## HfRu2Ge in P4/mmm
GAM results
heat of formation: -0.73 eV per atom

## ZrRh2Cu in Fm-3m
r2SCAN-L results
heat of formation: -0.54 eV per atom

## AlSc2In in Cmcm
DFT-PBEsol results
heat of formation: -0.45 eV per atom

## Ca2TiO4 in Pbam
DFT-r2SCAN results
heat of formation: -3.35 eV per atom

## zircon-type LuVO4 in I41/amd
LAK results
remark: doubtful: it includes the strain energy of another functional's geometry
heat of formation: -3.32 eV per atom

## ScZrRuRh in P4mm
DFT-PBEsol results
heat of formation: -0.79 eV per atom

## Ni2CuAl in I4/mmm
MACE-MPA-0 (machine-learned potential) results
heat of formation: -0.38 eV per atom
experimental value: Ni2CuAl (alloy, Pm-3m): formation enthalpy = -155.6 kJ/mol (high-temperature direct reaction calorimetry)

## Y2Se3 in C2/c
DFT (LDA) results
heat of formation: -1.92 eV per atom

## In2GeCl2Br2 in Immm
rVV10 results
heat of formation: -0.96 eV per atom

## Cs3TaSe2Po2 in Fmm2
mBEEF results
heat of formation: -0.97 eV per atom

## Mg2ZrTaN4 in P2/m
SevenNet-0 (machine-learned potential) results
heat of formation: -1.23 eV per atom

## CsNaZn2P2 in P-3m1
DFT-PBEsol results
heat of formation: -0.41 eV per atom

## Pb4GeS3Se2 in I4mm
LAK results
remark: doubtful: it includes the strain energy of another functional's geometry
heat of formation: -0.58 eV per atom

## GeSn2 in P3m1
PBEsol+SOC results
remark: doubtful: it includes the strain energy of another functional's geometry
heat of formation: 0.06 eV per atom

## CaMgRh2N2 in P4/mmm
SG4 results
heat of formation: -0.38 eV per atom

## NaLiCdO2 in C2/m
MACE-MPA-0 (machine-learned potential) results
heat of formation: -1.46 eV per atom

## Sn4Se7S in R3m
DFT-r2SCAN results
heat of formation: -0.43 eV per atom

## Mg3Zn3GeO8 in C2/m
DFT-HSE06 results
heat of formation: -2.09 eV per atom

## Ti2TaGe2Si4 in C222
DFT-HSE06 results
heat of formation: -0.49 eV per atom

## Ga2PSb in Cm
PBEsol+D3(BJ) results
heat of formation: -0.16 eV per atom

## Ba2TcH7 in Cm
DFT-PBEsol results
heat of formation: -0.48 eV per atom

## TiRuCu in I4mm
PET-MAD-S 1.6 (machine-learned potential) results
heat of formation: -0.30 eV per atom

## AgGaGeSe4 in I-4
vdW-DF-C09 results
heat of formation: -0.33 eV per atom

## WMo4 in R-3m
PET-OMat-S (machine-learned potential) results
heat of formation: -0.01 eV per atom